{"compound": "Sc8Si3Te4Se", "space_group": "R-3m", "system": "neutral Te vacancy (site 1 of 2), 32-atom cell", "method": "DFT (PBEsol)", "density of states within about 0.4 eV of the Fermi level [states/eV per atom]": 0.415}
{"compound": "Zr8C4O", "space_group": "P-4m2", "system": "neutral Zr interstitial, 26-atom cell, from the pure elements", "method": "hybrid DFT (HSE06)", "remark": "doubtful: it includes the strain energy of another functional's geometry", "formation energy [eV]": 5.52}
{"compound": "Ga7AlN5P3", "space_group": "Pm", "method": "hybrid DFT (HSE06)", "calculated gap between filled and empty levels [eV]": 0.191}
{"compound": "Cs3H2Br", "space_group": "P-3m1", "method": "DD-r²SCANH", "calculated widest gap near the Fermi level [eV]": 5.123, "calculated gap between filled and empty levels [eV]": 5.123}
{"compound": "HfNi2Si2", "space_group": "I4/mmm", "system": "tin incorporated on the silicon sublattice (SnSi), on 1 of 10 sublattice sites", "method": "hybrid DFT (HSE06)", "remark": "doubtful: it includes the strain energy of another functional's geometry", "substitution energy [eV]": 2.01}
{"compound": "elpasolite cesium sodium bismuth chloride", "system": "bromine incorporated on the chlorine sublattice (BrCl), on 1 of 18 sublattice sites", "method": "HISS", "calculated widest gap near the Fermi level [eV]": 5.006, "calculated gap between filled and empty levels [eV]": 5.006, "observed": "undoped Cs2NaBiCl6 (Fm-3m): optical gap = 3.1 eV (powder, diffuse reflectance)"}
{"compound": "chalcopyrite CdSnP2", "space_group": "I-42d", "system": "Mo substituting for Cd, 1 in 8", "method": "hybrid DFT (HSE06)", "calculated widest gap near the Fermi level [eV]": 0.697, "calculated gap between filled and empty levels [eV]": 0.697, "observed": "undoped CdSnP2 (chalcopyrite, I-42d): band gap = 1.17 eV"}
{"compound": "TaNO", "space_group": "C2/m", "system": "Pb substituting for Ta (next to 4 N and 2 O), 1 in 16", "method": "DFT (PBEsol)", "substitution energy [eV]": 8.33}